Cr$_2$F$_3$Cl$_3$, $\mathrm{Co_{Cr}}$ in a sheet, 12.5% Co doping | PBE+U (remark: doubtful) | VBM depth below vacuum 7.51 eV
rhombohedral GaAl$_3$Sb$_4$ (R3m, No. 160), (11$\bar{2}$0) surface, 4.4 Å slab | GGA-PBEsol | VBM depth below vacuum 5.07 eV
AlN, slab model of the (001) surface, about 10 Å thick, with scandium in place of the outermost aluminum | GGA-PBEsol | VBM depth below vacuum 2.50 eV
trigonal LaYO$_3$ (P3m1, No. 156), (11$\bar{2}$0) surface, 7.6 Å slab | vdW-DF-cx | VBM depth below vacuum 4.30 eV
Hf$_3$ZrSe$_7$Te, two-dimensional crystal | GGA-PBE | VBM depth below vacuum 5.25 eV
chalcopyrite AgGaTe$_2$, (110) surface, 6.7 Å slab | GGA-PBEsol | VBM depth below vacuum 5.27 eV
monoclinic NaScZn$_4$N$_4$ (P2/m, No. 10), (100) surface, 11.5 Å slab | PBE0 | VBM depth below vacuum 4.26 eV
4H-CdI$_2$ (P6$_3$mc, No. 186), two-dimensional crystal, thickness of 2 layers | r2SCAN+D3(BJ) | VBM depth below vacuum 6.62 eV
trigonal AuGaTe$_2$ (P3m1, No. 156), (11$\bar{2}$0) surface, 6.6 Å slab | LDA | VBM depth below vacuum 5.29 eV
wurtzite HgTe (P6$_3$mc, No. 186), (10$\bar{1}$0) surface, 8.0 Å slab | GGA-PBEsol | VBM depth below vacuum 4.91 eV; vs experimental value: HgTe (F-43m): ionisation energy 5.5 eV (photoelectric threshold)
CdHgS2 (Pmn21), (100) surface, 6.3 Å film | GGA-PBE | VBM depth below vacuum 5.92 eV
hexagonal La2O3 (P-3m1), (0001) surface, 12.1 Å film | GGA-PBE | VBM depth below vacuum 5.56 eV
trigonal MgZnTe$_2$ (P3m1, No. 156), (11$\bar{2}$0) surface, 8.8 Å slab | r²SCAN | VBM depth below vacuum 5.87 eV
diamond cubic Si (Fd-3m), (111) surface, 6.3 Å film, hydrogen-capped | TPSS | VBM depth below vacuum 5.00 eV
SiP, two-dimensional crystal | HSE06@PBE | VBM depth below vacuum 6.14 eV
orthorhombic Ga$_2$AlSb$_3$ (Imm2, No. 44), (100) surface, 8.7 Å slab | PBE+D3(BJ) | VBM depth below vacuum 4.63 eV
wurtzite InN, (10$\bar{1}$0) surface, 12.4 Å slab | GGA-PBEsol | VBM depth below vacuum 5.27 eV
InGaAlAs3 (P3m1), (11-20) surface, 4.2 Å film | HSE | VBM depth below vacuum 5.76 eV
ordered Sb2S0.5Se0.5Te2 (C2/m), isolated sheet, 2 ML | PBE+D3(BJ) | VBM depth below vacuum 4.73 eV
trigonal ScGe$_2$SbSe$_5$ (P3m1, No. 156), two-dimensional crystal, number of layers: 1 | LDA (remark: doubtful) | VBM depth below vacuum 5.19 eV
rhombohedral Pb$_4$SnSe$_5$ (R$\bar{3}$m, No. 166), (11$\bar{2}$0) surface, 4.3 Å slab | GGA-PBEsol | VBM depth below vacuum 4.66 eV
trigonal In$_2$GaAlN$_4$ (P3m1, No. 156), (11$\bar{2}$0) surface, 8.4 Å slab | GGA-PBE | VBM depth below vacuum 5.39 eV
monoclinic BiSbSTe$_2$ (Pm, No. 6), (010) surface, 14.7 Å slab | LDA | VBM depth below vacuum 4.96 eV
rhombohedral InGaZnO$_4$ (R3m, No. 160), (11$\bar{2}$0) surface, 4.9 Å slab | GGA-PBE | VBM depth below vacuum 5.62 eV
ScTlS2 (P63/mmc), (11-20) surface, 7.5 Å film | r²SCAN | VBM depth below vacuum 4.97 eV
wurtzite ZnO (P63mc), (10-10) surface, 8.4 Å film | HSE06@PBE | VBM depth below vacuum 7.24 eV; vs experimental value: ionisation energy 7.82 eV ((10-10) face)
monoclinic BiSb$_5$Te$_9$ (Cm, No. 8), two-dimensional crystal, number of layers: 1 | vdW-DF-cx | VBM depth below vacuum 5.07 eV
low cristobalite (SiO$_2$), (001) surface, 7.1 Å slab | r2SCAN+D4 | VBM depth below vacuum 8.45 eV; vs experimental value: SiO2 (amorphous): ionisation energy 9.4 eV
HfSSe (C2/m), sheet, 3 layers | LDA | VBM depth below vacuum 5.83 eV
BN, slab model of the (10$\bar{1}$0) surface, roughly 9 angstroms thick | BLYP | VBM depth below vacuum 6.17 eV
orthorhombic HInO$_2$ (Pmn2$_1$, No. 31), (100) surface, 9.9 Å slab | GGA-PBEsol | VBM depth below vacuum 6.54 eV
cubic Cs$_2$SiF$_6$ (Fm$\bar{3}$m, No. 225), (110) surface, 6.3 Å slab | GGA-PBEsol | VBM depth below vacuum 7.73 eV